According to PBEsol, rocksalt HfN in Fm-3m has a density of states within about 0.4 eV of the Fermi energy of 0.294 states/eV per atom, a G_H of 173.6 GPa, a Hill Young's modulus E_H of 435.1 GPa, an elastic stiffness constant C11 of 667.0 GPa, an elastic stiffness constant C12 of 107.1 GPa and an elastic stiffness constant C44 of 124.8 GPa. Experimentally, it has a shear modulus of 202 GPa (cubic), a Young's modulus of 530 GPa (fcc), a C11 of 679 GPa (rock salt), a C12 of 119 GPa (295 K, neutron scattering) and a C44 of 150 GPa (rock salt). At the Stillinger-Weber (force field) level, 2H-SZn (+1.5% biaxial strain in the (0001) plane) shows a volume of 20.0 Å^3/atom. Measurements on unstrained SZn (P63mc) find a volume of 19.81 Å³/atom (diffraction).